Simulation summary

formula	symmetry	system	experimental value	method	remark	result
Ba2Au4Zn3Ga	P-4m2	+3% biaxial strain in the (001) plane	-	DFT-LDA	-	density of states N(E) averaged over approximately E_F ± 0.2 eV 0.379 states/eV per atom
AsAu₂Se	R-3m	-	-	r²SCAN	-	E_f 0.08 eV/atom
MgErIr₄ intermetallic	F-43m	-	-	HSE	-	density of states N(E) averaged over approximately E_F ± 0.2 eV 0.662 states/eV per atom; spin polarization around the Fermi energy 15.73 %; highest spin moment of any atom 3.027 μ_B
Au₂Pb₃ intermetallic	P6₃/mmc	-	-	PET-OMat-S (machine-learned potential)	-	elastic stiffness coefficient c44 11.76 GPa; VRH Poisson's ratio 0.407; longitudinal sound speed in the polycrystalline material 2.378 km/s; v_t (polycrystal) 0.940 km/s; Debye temperature from elastic constants 104.5 K
C15 Fe₂Zr	Fd-3m	-	ordered moment = 1.56 μB (MgCu2 type, for Fe)	mBEEF	-	density of states N(E) averaged over approximately E_F ± 0.2 eV 0.615 states/eV per atom; spin polarization around the Fermi energy -8.26 %; highest spin moment of any atom 2.352 μ_B
zirconium molybdenum tungsten oxide (ZrMoWO₈)	Cm	-	-	MGGAC	-	average electron effective mass 0.93 m0
CuGa₂PS₂	I-4m2	+4.5% axial strain along [001] at fixed cross-section	-	DFT-LDA	-	strain energy per atom 14.78 meV/atom; applied uniaxial stress (σ > 0 for tension) 5.523 GPa
Sr₂InBi₅ intermetallic	I4/mmm	initially I4/mmm	-	r2SCAN+SOC	-	volume 32.2 Å³/atom
Ga₂SeSi	I-42d	+1.5% shear deformation between [100] and [001]	-	r²SCAN	-	optical transition energy (median) 3.941 eV; strain energy per atom 0.766 meV/atom; shearing stress (τ) 0.714 GPa
C9H7N5	P-1	at 4.5 GPa	C9H7N5 (P-1) at ambient pressure: volume = 10.68 Å³/atom (293 K, diffraction)	r2SCAN+D3(BJ)	-	volume 8.3 Å³/atom
S	P-1	external pressure of 0.5 GPa	S (Fddd) at ambient pressure: volume = 26.15 Å³/atom (293 K, diffraction)	rev-vdW-DF2	-	volume 24.9 Å³/atom
CTe₂	Pa-3	-	-	MS2	doubtful: the result may have an error that comes from the set-up or the analysis	average electron effective mass 1.99 m0
niobium tungsten molybdenum selenide (NbWMoSe₆)	Cm	(010)-plane biaxial strain: -3%	-	rVV10	-	volume 20.7 Å³/atom
BaCuOS	Pmmm	+1.5% uniaxial strain parallel to [001]	-	AM05	-	density of states N(E) averaged over approximately E_F ± 0.2 eV 0.459 states/eV per atom; Fermi velocity averaged over the Fermi surface 4.057 10⁵ m/s
HfTi2Ga4	Immm	-	-	SCAN+rVV10	-	density of states N(E) averaged over approximately E_F ± 0.2 eV 0.444 states/eV per atom
C4H6N4O3Se2	P-1	-1.6% biaxial strain in the (100) plane	-	r2SCAN+D3(BJ)	-	calculated E_g^dir 3.432 eV
Hf2TlC	P63/mmc	+1.5% uniaxial strain along [0001]	-	r²SCAN	-	calculated band gap 0.00 eV
CO₂	P4₂/mnm	external pressure of 2 GPa	CO2 (Pa-3) at ambient pressure: volume = 14.82 Å³/atom (150 K, diffraction)	HSE06+D3	-	volume 12.9 Å³/atom
BiO₆SbY₂	R3	-	-	r²SCAN	doubtful	volume 17.4 Å³/atom
ScPt₂Cd intermetallic	P4/mmm	external pressure of 5 GPa	-	PET-OMAD-S (machine-learned potential)	-	volume 16.4 Å³/atom
C₁₀H₁₀O₄S₂	P-1	external pressure of 6 GPa	C10H10O4S2 (P-1) at ambient pressure: volume = 10.29 Å³/atom (296 K, diffraction)	HSE06+D3	-	volume 8.1 Å³/atom
In4Ga2Te3Se3	P3m1	-	-	MACE-MPA-0+D3(BJ) (machine-learned potential)	-	volume 30.5 Å³/atom
Zr₄Cr₂IrRh intermetallic	P4/mmm	same cell size and shape as Nb₄Cr₂IrRh	-	DFT-LDA	-	magnetization M 0.00 μB per atom
FNbO₃Rb₂	I4mm	-	-	r²SCAN	-	volume 16.6 Å³/atom